At the r2SCAN+D4 level, TiGeTe₃ in R3m shows a volume of 28 A^3/atom.

According to DFT-r2SCAN, TeSe in P4/nmm has a magnetic moment per atom of 0.0 μB per atom.

At the DFT-r2SCAN level, the (231) surface plane of Sc₂WB₆ in Pbam shows a workfunction of 4.1 eV.

According to DFT-r2SCAN, the (001) surface plane of Hg₂As₃P in P2₁2₁2₁ has a surface formation energy of 0.3 J m-2.

At the G₀W₀@r2SCAN level, Al₄As₂S₃ in Cmc2₁ (start: r²SCAN, carriers: electrons) shows a G₀W₀ conduction-band effective mass in the light-mass direction of 0.29 m₀, a maximum eigenvalue of the G0W0 electron effective mass tensor of 1.37 m₀, an assured G0W0 electron DOS effective mass of 1.19 m₀, a G0W0 Fermi surface complexity factor for electrons of 7.5 and an assured Nv*K* for electrons from one-shot GW of 3.3.

At the DFT-HSE06 level, As₂O₂S in P1 shows a calculated bandgap energy of 3.4 eV.

At the G₀W₀@r2SCAN level, Ag₂HgGeTe₂S₂ in C2 shows a G0W0 Fermi surface complexity factor for electrons of 0.9, a G₀W₀ conduction-band effective mass in the light-mass direction of 0.12 m₀, a maximum eigenvalue of the G0W0 electron effective mass tensor of 0.16 m₀, an assured Nv*K* for electrons from one-shot GW of 0.9 and an assured G0W0 electron DOS effective mass of 0.12 m₀.

According to DFT-r2SCAN, Sr₄La₄Al₆HfWO₂₄ in C2/m has a volume of 11 A^3/atom.

According to DFT-r2SCAN, Mg3AlN3 in R3m has a magnetic moment per atom of 0.0 μB per atom.

According to r2SCAN+rVV10, SnGe₂Se₃ in P3m1 has a magnetic moment per atom of 0.0 μB per atom.

According to DFT-r2SCAN, the (102) surface plane of Fe₉AsTe₇ in P4mm has a surface formation energy of 0.3 J m-2.

At the DFT-r2SCAN level, Mg₃Sb₂ in P2/m shows a volume of 28 A^3/atom. As measured, Mg3Sb2 (P-3m1) has a volume of 26.18 Å³/atom (diffraction).

At the DFT-r2SCAN level, LiSc₃O₃ in Pm3̄m shows a formation energy per atom of -2.7 eV/atom.

At the DFT-r2SCAN level, Ca₅Ga₆O₁₄ in Cmc2₁ shows a formation energy per atom of -2.6 eV/atom.

At the DFT-r2SCAN level, Mg2MnCu3Bi3 in Imm2 shows an incompressibility of 67 GPa.

At the DFT-HSE06 level, PdCrF₆ in P1̄ (remark: without scattering by spins) shows a lattice contribution to the a-axis thermal conductivity at 300 K (HSE06 + BTE) of 9.17 W m-1 K-1, a b-axis lattice thermal conductivity at 300 K (HSE06, phonon BTE) of 7.47 W m-1 K-1, a c-axis κl at T = 300 K obtained by solving the BTE at the HSE06 level of 11.09 W m-1 K-1, a direction-averaged LTC in the isotopically pure limit at 300 K (phonon BTE at the HSE06 level) of 9.41 W m-1 K-1 and a lattice thermal conductivity (LTC) along the highest-LTC direction, HSE06-BTE, 300 K of 11.86 W m-1 K-1.

At the DFT-r2SCAN level, LiC₆ in P6₃/mmc shows a magnetic moment per atom of 0.0 μB per atom.

At the DFT-r2SCAN level, Y₂MoRu₃ in R3̄m shows a density of 8.78 g/cm^3, an energy relative to competing phases of -23 meV per atom, an E_coh of 5.75 eV/atom and a D(EF) of 0.66 per eV per atom.

According to phonons at Γ and the response to a field (r2SCAN+rVV10), LaCo₄Sn₃Sb₉ in R3 (temperature: 300, bands: hse06, carriers: electrons, doping: 19) has a static dielectric constant used in AMSET of 55.2 and an effective polar optical phonon energy of 16 meV.

According to DFT-r2SCAN, BaGeO₃ in P1̄ has a density of 4.96 g/cm^3, an energy relative to competing phases of 12 meV per atom and an E_coh of 5.38 eV/atom. Experiment gives BaGeO3 (hexagonal) a density of 4.73 g/cm³.

At the DFT-r2SCAN level, Pr₂Ni₂O₇ in Fd3̄m (remark: 4f levels left out) shows a calculated minimum direct band gap of 0.77 eV.

At the DFT-r2SCAN level, MgCo₆GaGe₅ in P6̄m2 shows a volume of 13 A^3/atom.

According to QSGW, YCl₃ in R3̄c has a minimum direct band gap (QSGW) of 8.93 eV.

At the DFT-r2SCAN level, the (111) surface plane of Rb₂LiFeF₆ in Fm3̄m shows an ionization potential of 5.6 eV.